GeHf3Si2N8 in Pm, No. 6 | HSE03 | computed band gap 3.1 eV
WTaTe4 in P-6m2 | WC | density of states within about 0.4 eV of the Fermi level 0.440 states/eV per atom
W2NbS6 in Cm, No. 8, two-dimensional (2D) nanosheet, 1 monolayer | PBE+D3(BJ) | mean distance to the nearest neighbour 2.415 Å | height between the outermost atoms 3.150 Å | lattice constant a 3.222 Å | lattice constant b 16.75 Å
NiPdGe in P4/nmm, No. 129, (100) surface plane, 5.5 Å thin film | DFT (PBE) | surface energy 1.5 J/m²
Ga6P2NAs3 in P31m | DFT (PBE) | shear modulus (Hill average) 46.39 GPa | Young's modulus (Hill average) 115.5 GPa | highest zone-centre vibration of the computed cell 509.2 cm⁻¹ | energy of mixing from Ga2PAs and Ga2NAs in the P3m1 structure -21.96 meV/atom
CdHg2S3 in P3m1, (11-20) surface, 4.2 Å film | DFT (PBE) (remark: doubtful: it includes the strain energy of another functional's geometry) | surface energy 0.2 J/m²
ordered Al0.5Ga0.5As in Cm, No. 8 | HSE06@PBE | computed smallest direct gap 1.891 eV
ZrLi2TeO6 in R3, No. 146, Hg substituting for Li (site 1 of 2), 1/8 substitution | r2SCAN meta-GGA | computed widest gap near the Fermi level 3.242 eV | computed gap between filled and empty levels 0.000 eV [lab value: undoped ZrLi2TeO6 (R3): band gap = 4.08 eV]
CuNiCo in P3m1, No. 156, (11-20) surface plane, 4.9 Å thin film | DFT (PBEsol) | mean distance to the nearest neighbour 2.364 Å | distance between the film's outermost nuclei 3.666 Å | shortest distance between two atoms 2.330 Å
ordered Si0.5Ge0.5 in P-3m1, No. 164, Pb substituting for Ge (site 2 of 3), Pb doping level: 16.7% | DFT-LDA | computed gap between filled and empty levels 0.000 eV
Al4GeO8 in C2/m, No. 12 | r2SCAN meta-GGA | volume 10 Å³ per atom
φ-In2Ag, (101) surface plane, 4.3 Å thin film | revPBE (remark: doubtful) | density of states within about 0.2 eV of the Fermi level 0.594 states/eV per atom
ordered ThSi0.5Ge0.5 in Pmc21, No. 26, (010) surface plane, 11.7 Å thin film | DFT (PBEsol) | surface energy 1.6 J/m²
indium in P63/mmc, No. 194, (10-10) surface plane, 5.8 Å thin film | PBE+D3 | work function 3.9 eV [lab value: In (I4/mmm): work function = 4.12 eV]
TiMoC2 in P-6m2, No. 187, (11-20) surface plane, 7.1 Å thin film | r2SCAN meta-GGA | work function 3.9 eV
InSbSeTe2 in R3m, sheet, 3 layers | r2SCAN+D3(BJ) | hole mass (harmonic mean over directions) 0.601 m_e
manganese sulfide in Fm-3m, No. 225, (110) surface plane, 5.1 Å thin film | DFT-LDA | mean distance to the nearest neighbour 2.267 Å | distance between the film's outermost nuclei 3.249 Å | shortest distance between two atoms 2.186 Å
CuSn4 in Ccce | DFT (PBEsol) | volume 23 Å³ per atom
BiSbSe2Te in R3m, No. 160, two-dimensional (2D) nanosheet, 1 monolayer | DFT (PBEsol) | computed smallest direct gap 1.149 eV [lab value: bulk BiSbSe2Te (tetradymite solid solution, R-3m): band gap = 0.3 eV (77 K, scanning tunneling spectroscopy)]
InYN2 in I41/amd, No. 141, (001) surface plane, 9.3 Å thin film | WC | ionization potential 3.6 eV
AlCuGeSe4 in I-4, No. 82 | DFT (PBEsol) | lattice constant a 5.465 Å | lattice constant c 10.65 Å [lab value: a = 5.565, c = 10.682 Å (295 K, powder X-ray diffraction)]
MnThSe3 in Cmcm, No. 63, P substituting for Se (5-fold site), P doping level: 5.56% | DFT (PBEsol) (remark: not the ground state) | density of states within about 0.4 eV of the Fermi level 0.356 states/eV per atom | spin polarisation near the Fermi level 28.54 % | net spin moment of the cell 26.48 μB | largest spin moment on one atom 3.885 μB
β-gallium(II) sulfide, two-dimensional (2D) nanosheet, 2 layers thick | r2SCAN+D3(BJ) | cleavage energy 0.3 J/m²
InScO3 in R-3, No. 148, (0001) surface plane, 9.6 Å thin film | DFT (PBEsol) | electron affinity 3.6 eV